crystal; symmetry; case; functional; remark; result; measured
LuF₃; No. 164; -; PBE0@PBE; -; calculated band gap 10.8 eV; -
Y₂TaNbO₈; No. 3; at 12 GPa; GW (G0W0 from PBE); -; calculated smallest direct gap 5.661 eV; -
Cs₂Ni₂Cl₃I₃; No. 8; spins ferromagnetic; HSE03; -; largest spin moment on one atom 1.593 μB; -
SnSSe; P3m1; -; GW (G0W0 from PBE); -; calculated smallest direct gap 1.486 eV; -
ZrGeO₄; No. 12; on the lattice of ZrTiO4; hybrid DFT (HSE06); -; calculated smallest direct gap 4.770 eV; -
SnS₂; -; sheet; HSEsol; -; electron affinity 5.1 eV; -
wurtzite MgO; P63mc; -; DFT-PBEsol; without LO-TO splitting; highest zone-center phonon frequency 526 cm⁻¹; MgO (rocksalt, Fm-3m): highest zone-centre phonon = 401 cm⁻¹ (powder, IR absorption)
In2BN3; P3m1; -; WC; -; calculated band gap 0.3 eV; -
WC-type MoN; -; -3% biaxial strain in the (10-10) plane; DFT (r2SCAN); without LO-TO splitting; highest zone-center phonon frequency 555 cm⁻¹; -
W₂MoN₃; No. 71; on the lattice of Hf2MoN3; DFT-PBEsol; -; density of states within about 0.2 eV of the Fermi level 0.851 states/eV per atom; -
NbTaS₂Se₂; No. 156; -3% biaxial strain in the (0001) plane; PBE+D3(BJ); -; "lattice constant a 3.262 Å; lattice constant c 12.38 Å; density 7.217 g/cm³; mean distance to the nearest neighbour 2.486 Å; shortest distance from S to its first shell of neighbours 2.436 Å; longest distance from S to its first shell of neighbours 2.442 Å"; -
HgO; P3221; -; PBE+D3(BJ); -; "lattice constant a 3.649 Å; lattice constant c 8.813 Å; density 10.62 g/cm³; mean distance to the nearest neighbour 2.071 Å; shortest distance from O to its first shell of neighbours 2.071 Å; longest distance from O to its first shell of neighbours 2.071 Å"; a = 3.577, c = 8.681 Å (diffraction), density = 11.14 g/cm³ (trigonal)
Pd₂InSb; No. 51; -; MACE-MPA-0 (machine-learned potential); -; bulk modulus 83 GPa; -
cubic perovskite YAlO₃; -; at 15 GPa; GW (G0W0 from PBE); -; calculated band gap 4.7 eV; -
PtCu₂Al; No. 166; -; DFT-PBEsol; -; "density 10.93 g/cm³; mean distance to the nearest neighbour 2.569 Å; lattice constant a 2.721 Å; lattice constant c 24.81 Å; mean distance from the Pt site to its 12 nearest neighbours 2.687 Å"; -
FeIrP; No. 38; -3% biaxial strain in the (001) plane; DFT-PBE; -; "lattice constant a 3.557 Å; lattice constant b 10.20 Å; lattice constant c 6.239 Å; density 12.28 g/cm³; mean distance to the nearest neighbour 2.245 Å; shortest distance from Ir to its first shell of neighbours 2.253 Å"; -
Tb3Al; Pm-3m; +1% uniaxial strain along [111]; DFT-PBE; -; net magnetic moment 4.5 μB per atom; -
LaFeS3; Pm-3m; -; HSE03; -; net magnetic moment 0.9 μB per atom; -
Tl₂Ga₂S₃Se; No. 6; -; PBE+D3(BJ); -; hole mass (harmonic mean over directions) 1.496 m_e; -
La₂FeAlO₆; No. 123; -; DFT-PBE; doubtful; net magnetic moment 0.1 μB per atom; -
SnCSi₂O₈; No. 5; +3% biaxial strain in the (010) plane; DFT-PBE; doubtful; hole mass (harmonic mean over directions) 3.863 m_e; -
ordered Ga₀.₂₅Al₀.₇₅N; No. 6; -2% biaxial strain in the (010) plane; DFT (LDA); -; calculated smallest direct gap 3.812 eV; Ga0.25Al0.75N (alloy, wurtzite, P63mc): band gap = 5.25 eV (film, 300 K, deep-UV photoluminescence)
NbMoSi4; Cmmm; -; PET-OMat-S (machine-learned potential); -; volume 14 Å³ per atom; -
ordered Si₀.₅Ge₀.₅; No. 194; -; GFN1-xTB (tight binding); -; volume 19 Å³ per atom; -